Task: estimate the DFT-HSE06 result for Sr2ZrO2Te2 (space group I4/mmm).
Answer: formation energy from the elements -2.42 eV atom⁻¹

Q: What does r2SCAN+D3(BJ) give for C10H8 (space group P21/c)?
A: The calculated band gap is 3.21 eV.
In the lab, it shows a band gap of 5.0 eV (lower end of the quoted range of measured gaps).